DFT results

Compound; Space group; System; Method; Remark; Result; lab value
Sb2PAs; P213; -; GGA-PBE; -; atomic volume 29.2 Å³ per atom; -
h-BN; P63/mmc; +1.2% biaxial strain in the (0001) plane; r2SCAN+rVV10; -; calculated E_gap 4.01 eV; unstrained BN (hexagonal, P63/mmc): band gap = 6.4 eV (approximate)
Hg2Zn4SeSTe4; C2; -; PET-OMat-S (machine-learned potential); without LO-TO splitting; highest phonon wavenumber at q = 0 (without LO–TO splitting) 239 cm^-1; -
TaS2; -; sheet, +0.8% in-plane biaxial strain; GGA-PBEsol; -; wavenumber of the lowest-lying optical phonon at the Brillouin zone centre (negative if imaginary) 222.2 cm^-1; -
AgCrP2Se6; C2; -; PBE0; -; max. atomic spin moment m_s 3.163 Bohr magnetons; -
Al2Cu3Ag3; R-3m; (0001) biaxial strain, ε = -3.6%; GGA-PBE; doubtful: the k-mesh, or the interpolation on it, may be too coarse; near-Fermi-level density of states (DOS, window half-width ≈ 0.2 eV) 0.265 states/eV per atom; -
Ni2FeMn; Pmmm; -; MEAM (force field); doubtful: it relaxed to a cell whose proportions differ from the given one's by over 8%; atomic volume 11.6 Å³ per atom; -
Sn2GeSi; Pmm2; -; GGA-PBEsol; -; near-Fermi-level density of states (DOS, window half-width ≈ 0.2 eV) 0.063 states/eV per atom; -
Fe4CsO5F; C2/m; -; r²SCAN; -; max. atomic spin moment m_s 3.850 Bohr magnetons; -
MoCrW2O12; Imm2; -; GGA-PBEsol; -; atomic volume 13.6 Å³ per atom; -
In4S5Se; C2; +1% uniaxial strain along [100]; PET-OMAD-S (machine-learned potential); -; "energy relative to the unstrained structure 0.491 meV atom⁻¹; axial stress under uniaxial loading (tensile positive) 0.687 GPa"; -
PbSc2B2S7; R32; -; MACE-MPA-0 (machine-learned potential); -; formation energy from the elements -0.86 eV/atom; -
NbVBa2O6; P4/mmm; -; MACE-MPA-0 (machine-learned potential); -; wavenumber of the lowest-lying optical phonon at the Brillouin zone centre (negative if imaginary) -29.55 cm^-1; -
tetragonal TiCaO3; -; (001) biaxial strain, ε = -2.4%; GGA-PBE; -; atomic volume 11.1 Å³ per atom; unstrained TiCaO3 (I4/mcm): volume = 11.76 Å³/atom (298 K, diffraction)
Zn6AuNi5; Pmmm; -; GGA-PBEsol; -; d_max from Zn to its first coordination shell 2.881 angstrom; -
HfZrCa2O6; R3m; -; MACE-MPA-0 (machine-learned potential); -; relative energy E_rel (reference: P4/mmm structure) -51.93 meV atom⁻¹; -
Mo4SeTe7; P3m1; -; optB88-vdW; doubtful: it includes the strain energy of another functional's geometry; formation energy from the elements -0.21 eV/atom; -
wurtzite CdS; P63mc; (10-10) biaxial strain, ε = -1%; GGA-PBEsol; -; "energy relative to the unstrained structure 1.435 meV atom⁻¹; direction-averaged in-plane stress σ_ip (positive for tension) -0.796 GPa"; -
BaLiAs; P-6m2; (0001) biaxial strain, ε = +1.2%; GGA-PBE; -; wavenumber of the lowest-lying optical phonon at the Brillouin zone centre (negative if imaginary) 72.84 cm^-1; -
NbTaN2; Amm2; -; GGA-PBE; doubtful: it includes the strain energy of another functional's geometry; relative energy E_rel (reference: Pmma ordering) 2.283 meV atom⁻¹; -
wurtzite ZnS; P63mc; started as wurtzite; GGA-PBE; -; "ρ_calc 4.008 g/cm3; ⟨d_NN⟩ 2.357 angstrom; unit cell dimension a 3.845 angstrom; c 6.306 angstrom; closest interatomic contact involving zinc 2.357 angstrom"; density = 4.09 g/cm³ (wurtzite 2H, X-ray density), a = 3.814, c = 6.257 Å (wurtzite)
KCo2Al9; P6/mmm; -; LDA; -; near-Fermi-level density of states (DOS, window half-width ≈ 0.4 eV) 0.279 states/eV per atom; -
Cs2ZrF4Cl2; P4/mmm; -; GGA-PBE; -; calculated E_gap 0.00 eV; -
InGaO3; R-3c; -; revPBE; -; calculated E_gap 1.28 eV; InGaO3 (β-Ga2O3 type, C2/m): band gap = 3.3 eV (approximate)